antiperovskite Ca$_{3}$NBi / DFT (PBE) / mean atomic volume: 23.8 A^3/atom [experiment: volume = 23.36 Å³/atom (diffraction)]
LiPt$_{2}$ (Fd$\bar{3}$m) / DFT (PBE) / mean atomic volume: 17.1 A^3/atom [experiment: volume = 18.29 Å³/atom (diffraction)]